With PET-OMAD-S (machine-learned potential), we obtain for silicon dioxide (space group #139) (uniaxial strain ε = -2% along [100]) a volume of 17.5 Å³/atom. In the lab, unstrained SiO2 (P3221) shows a volume of 12.56 Å³/atom (diffraction).
Calculations on RbAuSe (space group #63) (+1.5% [001]/[010] shear strain) with DFT (PBE) yield an energy relative to the unstrained cell of 0.186 meV/atom and a shear stress of 0.111 GPa.